Calculated properties

As measured, Mg0.25Zn0.75O (alloy, wurtzite, P63mc) has a band gap of 3.8 eV (film, 300 K, optical absorption). When Zn3MgO4 (space group Amm2, no. 38) ((010) biaxial strain, ε = -3.6%) is calculated with GW (G0W0 from PBE), the computed E_gap is 2.74 eV.
When SnSi11 (space group Cm, no. 8) is calculated with r²SCAN, the formation energy from the elements is 0.15 eV/atom.
When Ta2NbP3 (space group P-6) is calculated with GGA-PBE, the formation energy from the elements is -0.40 eV/atom.
When h-BN (space group P63/mmc) (-1.2% biaxial strain in the (0001) plane) is calculated with rVV10, the lattice strain Δd/d0 of the (0001) planes is -0.197 %.
We ran GGA-PBEsol on Ti2HfN3 (space group P-3m1, no. 164) and found that its density ρ is 8.727 g/cm3, its mean nearest-neighbor separation is 2.143 Å, its a is 3.060 Å, its c-axis lattice parameter is 7.423 Å and its mean bond length between the Ti site and its 6 nearest neighbours is 2.134 Å.
When Ga2InScO6 (space group R3, no. 146) ((0001) biaxial strain, ε = +3%) is calculated with GGA-PBE, the harmonic average of the effective mass of holes over crystal directions is 2.564 m0 and the average in-plane normal stress (+ tensile, − compressive) is 10.11 GPa.
When AlB3N4 (space group Imm2, no. 44) (P = 1 GPa) is calculated with PBE+D3(BJ), the computed E_gap is 2.12 eV.
When Li2VS2 (space group P-4m2) is calculated with GGA-PBEsol, the electronic density of states near the Fermi level (within about 0.2 eV) is 0.445 states/eV per atom, the spin polarization near EF is 86.16 % and the largest local spin magnetic moment μ_spin is 2.193 μB.
Experiment gives YOCl (P4/nmm) a volume of 16.75 Å³/atom (diffraction). We ran MACE-MPA-0 (machine-learned potential) on tetragonal yttrium oxychloride and found that its volume is 16.9 Å³ per atom.
We ran GGA-PBEsol on SnTa (space group P-6m2, no. 187) and found that its electronic density of states near the Fermi level (within about 0.4 eV) is 1.169 states/eV per atom.
When TaNb5Bi6 (space group Cm) is calculated with PET-MAD-S 1.6 (machine-learned potential), the Voigt–Reuss–Hill shear modulus is 63.54 GPa, the E_Hill is 162.6 GPa, the isotropic Poisson ratio (VRH) is 0.279, the longitudinal sound velocity vl (polycrystalline) is 4.261 km s⁻¹, the polycrystalline transverse sound velocity is 2.358 km s⁻¹ and the Debye temperature (elastic) is 275.0 K.
When Ti2HfCN2 (space group Immm) (at 8 GPa) is calculated with vdW-DF-C09, the electronic density of states near the Fermi level (within about 0.2 eV) is 0.320 states/eV per atom.
When TiHfMg4Se8 (space group P2221, no. 17) is calculated with GGA-PBEsol, the CBM effective mass is 0.94 m0.
As measured, SiC (F-43m) has a band gap of 2.2 eV (β (cubic, diamond-type)). We ran HSE06@PBE on 3C-silicon carbide and found that its computed E_gap is 2.30 eV.
When ScGa2AlO6 (space group R3) is calculated with GGA-PBE, the lowest zone-center optical phonon frequency (negative if imaginary) is 161.1 cm^-1, the mean high-frequency relative permittivity is 4.310, the static refractive index n(0) averaged over directions is 2.076 and the birefringence (ne − no) is -0.036.
We ran RPBE on a freestanding sheet of Sn3SSe5 (+1% in-plane biaxial strain) (remark: doubtful) and found that its CBM depth below vacuum is 5.05 eV.